* Li2CuO2 (lithium cuprate) [#71]: DFT-r2SCAN Bader charge on O -1.40 e
* MnLa2N3 [#71]: DFT-r2SCAN theoretical density 6.80 g/cc, cohesive energy 5.52 eV atom⁻¹
* TlCdVO4 [Cc]: DFT-PBEsol theoretical density 5.72 g/cc
* NaOH (sodium hydroxide) [#109]: r2SCAN+rVV10 theoretical density 2.39 g/cc, energy above the lowest-energy combination of other phases 51 meV/atom, cohesive energy 3.53 eV atom⁻¹ [expt.: NaOH (Cmcm): density 2.03 g/cm³, cohesive energy 999.75 kJ/mol, or 3.4539 eV per atom (298 K)]
* Ta3HgS6 [#182], spin polarization neglected: DFT-r2SCAN formation energy -1.04 eV atom⁻¹
* FeMn4Ge3 [#162]: DFT-PBE maximum on-site magnetic moment 3.00 Bohr magnetons, saturation magnetisation μ_0M_s 1.40 T, abs(P(EF)) 41 %, energy by which FM order is favored over the best competing order 78 meV per magnetic atom [expt.: Mn0.8Fe0.2Ge0.6 (alloy, P63/mcm): saturation moment per atom 1.312 μB (Sucksmith balance)]
* FeNi2OF5 [#113]: r2SCAN+U volume 11.1 Å3/atom
* Co2NiO3 [#164]: r2SCAN+rVV10 volume 9.2 Å3/atom
* Be4Ti9B8Te3 [#189]: DFT-r2SCAN bulk modulus B 164 GPa
* RaCaMo2O8 [P-3m1]: DFT-HSE06 total magnetic moment per atom 0.00 μB per atom
* Ca2Ge2ICl5 [#156]: r2SCAN+rVV10 total magnetic moment per atom 0.00 μB per atom
* W6Ta3Na2H11 [#44]: DFT-r2SCAN volume 10.4 Å3/atom
* SnPt3 [#139]: DFT-PBE volume 16.8 Å3/atom [expt.: SnPt3 (Pm-3m): volume 16.00 Å³/atom (diffraction)]
* Fe4MnLi3O8 [#1]: DFT-r2SCAN computed electronic band gap 0.70 eV
* SnIrTi [#216], spin polarization neglected: DFT-r2SCAN formation energy -0.66 eV atom⁻¹
* VYI6 [#148]: r2SCAN+rVV10 total magnetic moment per atom 0.25 μB per atom
* TaTlOI4 [#5]: r2SCAN+rVV10 volume 31.9 Å3/atom
* B14Se5 [#8]: r2SCAN+rVV10 theoretical density 3.70 g/cc, energy above the lowest-energy combination of other phases 8 meV/atom, cohesive energy 5.53 eV atom⁻¹
* Han purple (BaCuSi2O6) [#139]: r2SCAN+rVV10 theoretical density 4.29 g/cc, energy above the lowest-energy combination of other phases 6 meV/atom, cohesive energy 6.04 eV atom⁻¹
* NbY2B4N [#194]: DFT-r2SCAN total magnetic moment per atom 0.00 μB per atom
* Mg3Li4O5 [#166]: DFT-r2SCAN shear modulus G 100.8 GPa, Young's modulus 238 GPa
* CsRbNa2H4 [P4mm]: DFT-HSE06 computed minimum direct band gap 3.99 eV
* X2-LSO: DFT-r2SCAN volume 12.8 Å3/atom [expt.: volume 12.86 Å³/atom (293 K, diffraction)]
* ZrSCl [#59]: DFT-r2SCAN formation energy -1.96 eV atom⁻¹